Calculated properties

According to r2SCAN, corrected for spin-orbit coupling, monoclinic HfO2 (P2_1/c) has a calculated electronic band gap of 4.59 eV. Experimentally, it has a band gap of 5.7 eV (monoclinic).
At the LDA level, intermetallic TaPt3 (P2_1/m) shows an E_form of -0.75 eV/atom.
According to revTPSS, monoclinic Ni3Ta has a net magnetic moment μ of 0.00 μ_B/atom.
At the r²SCAN level, the cobalt tantalum oxide CoTa2O6 (P4_2/mnm) shows an atomic volume of 11.4 A^3/atom. When it is measured, the volume is 11.43 Å³/atom (diffraction).
According to G0W0@PBE, HgIn2Te4 (I-42m) (on the r2SCAN+rVV10 structure) has a calculated direct band gap of 1.12 eV. Experiment gives HgIn2Te4 (I-42m) a band gap of 0.9 eV (defect stannite, single crystal, 300 K, direct, E perpendicular to c, electroreflectance).
According to revTPSS, B3 BeS has an atomic volume of 14.5 A^3/atom.
At the G0W0@PBE level, the barium samarium indium selenide Ba2SmInSe5 (Cmc2_1) (r2SCAN+rVV10 optimized structure) (remark: 4f levels left out) shows a calculated electronic band gap of 2.17 eV.
At the vdW-DF3-opt2 level, akimotoite (MgSiO3) (R-3) shows an atomic volume of 8.9 A^3/atom. Experimentally, it has a volume of 8.75 Å³/atom (diffraction).